Computed values

Calculations on Ag2CuPTe4 (I-4) with PET-MAD-S 1.6 (machine-learned potential) yield an elastic constant C44 of 21.53 GPa, a Poisson's ratio (Hill average) of 0.352, a longitudinal speed of sound in a polycrystal of 3.365 km/s, a transverse speed of sound in a polycrystal of 1.606 km/s and an elastic Debye temperature of 175.6 K.

With PBEsol, we obtain for Cd2SiTe4 (I-42m) a shear modulus (Hill average) of 12.09 GPa, a Young's modulus (Hill average) of 31.34 GPa, an elastic constant C11 of 41.26 GPa, an elastic constant C12 of 13.18 GPa and an elastic constant C13 of 22.39 GPa.

Calculations on Pt5Zn3 (Cmmm) (-2% uniaxial strain along [001]) with r²SCAN yield a density of states within about 0.2 eV of the Fermi level of 0.527 states/eV per atom, an energy relative to the unstrained cell of 2.358 meV/atom and a uniaxial stress, positive in tension of -2.537 GPa.

Calculations on MgTiN2 (R-3m) with B1WC yield a calculated band gap of 1.4 eV.

With r²SCAN, we obtain for PdAu6In (I4/mmm) a density of states within about 0.2 eV of the Fermi level of 0.283 states/eV per atom.

In the lab, CdSe (P63mc) shows a bulk modulus of 53 GPa. Calculations on cadmium(II) selenide (P63/mmc) (initial symmetry C2/m) with rev-vdW-DF2 yield a bulk modulus of 51 GPa.

In the lab, unstrained MgTe (P63mc) shows a volume of 33.00 Å³/atom (diffraction). Calculations on magnesium telluride (F-43m) (-0.5% (110) biaxial strain) with PBEsol yield a volume of 33 Å³ per atom.

With N12-SX, we obtain for In2Ga2SSe3 (Pm) a calculated band gap of 1.7 eV.

With r²SCAN, we obtain for SrCuO2 (Cmcm) a density of states within about 0.2 eV of the Fermi level of 0.361 states/eV per atom, a spin polarisation near the Fermi level of -68.59 % and a largest spin moment on one atom of 0.566 μB.

Calculations on ordered Hg0.5Zn0.5Te (Pm) with HSE06 yield a calculated smallest direct gap of 0.922 eV.

Calculations on Zr2Ta3Cr (R-3m) with LAK yield a density of states within about 0.2 eV of the Fermi level of 1.411 states/eV per atom.

With HSE06, we obtain for SiZr3SnO10 (R3m) a calculated smallest direct gap of 3.657 eV.

Experimentally, V3Al (A15, Pm-3n) has a band gap of 0 eV (a metal, no gap). Calculations on V3Al (Cmcm) with HSEsol yield a calculated band gap of 0.0 eV.

Calculations on SrMnTeO6 (P312) with TASK yield a hole mass (harmonic mean over directions) of 2.870 m_e and a largest spin moment on one atom of 3.055 μB.

Calculations on BaPbHf2O6 (Pmm2) with MACE-MPA-0 (machine-learned potential) yield a bulk modulus of 153 GPa.

With PBEsol, we obtain for La4Ag2InGa (R-3m) a volume of 27 Å³ per atom.

With r²SCAN, we obtain for manganese distannide (I4/mcm) (+1.2% (110) biaxial strain) a calculated band gap of 0.0 eV.

With SevenNet-0 (machine-learned potential), we obtain for carbon diselenide (Pa-3) (remark: doubtful: it includes the strain energy of another functional's geometry) an energy relative to the P42/mnm structure of -3.93 meV/atom.

With PBEsol, we obtain for LuAgSi (P-62m) (+1.12% shear strain between [1-100] and [11-20]) a calculated band gap of 0.0 eV.

Calculations on ZrTaV2O6 (R3) with PBEsol yield a formation energy of -2.6 eV per atom.

With PBEsol+SOC, we obtain for La4MoSbSe2 (P2/m) a magnetic moment of 0.1 μB per atom.

With PET-OMAD-S (machine-learned potential), we obtain for Au2Cu4Sn3 (C2/m) a shear modulus (Hill average) of 26.45 GPa, a Young's modulus (Hill average) of 72.47 GPa, a Poisson's ratio (Hill average) of 0.370, a longitudinal speed of sound in a polycrystal of 3.472 km/s, a transverse speed of sound in a polycrystal of 1.576 km/s and an elastic Debye temperature of 204.1 K.

Calculations on C2N2Te (Cmce) (under 4.5 GPa pressure) with PBE0-1/3 yield a calculated band gap of 5.1 eV.

Calculations on ScInGaTiO6 (R3) with PBEsol+SOC yield a density of states within about 0.2 eV of the Fermi level of 0.536 states/eV per atom, a largest spin moment on one atom of 0.704 μB and a largest orbital moment on one atom, in size of 0.028 μB.